Computed values

r2SCAN run on ScMg₇N₂ (P3̄m1) finished: total magnetic moment per atom = 0.00 μB per atom
r2SCAN+rVV10 run on BiInTe₂ (R3̄m) finished: total magnetic moment per atom = 0.00 μB per atom
optB86b-vdW run on strontium subnitride (Sr₂N) (R3̄m) finished: total magnetic moment per atom = 0.00 μB per atom
r2SCAN run on Zn2AlPTe2 (Cmc21) finished: total magnetic moment per atom = 0.00 μB per atom
HSE06+D3 run on Na₅CuSb₂ (Pmma) finished: total magnetic moment per atom = 0.00 μB per atom
r2SCAN+rVV10 run on Sr₂PaP₃ (C2/c) finished: total magnetic moment per atom = 0.00 μB per atom
r2SCAN run on CsNaCaI₃Br (Pnma) finished: total magnetic moment per atom = 0.00 μB per atom
r2SCAN+rVV10 run on GeTe (Pnma) finished: total magnetic moment per atom = 0.00 μB per atom
r2SCAN run on Ba₃Al₆Ge₂O₁₆ (P1) finished: total magnetic moment per atom = 0.00 μB per atom
r2SCAN run on Na₂AgAuO₄ (P2/m) finished: total magnetic moment per atom = 0.00 μB per atom
r2SCAN+rVV10 run on AgVP2Se6 (P1) finished: total magnetic moment per atom = 0.20 μB per atom; vs measured: AgVP2Se6 (C2): saturation moment per atom = 0.15 μB (isothermal magnetization)
r2SCAN run on ZnGa₂GeN₄ (Pmc2₁) finished: total magnetic moment per atom = 0.00 μB per atom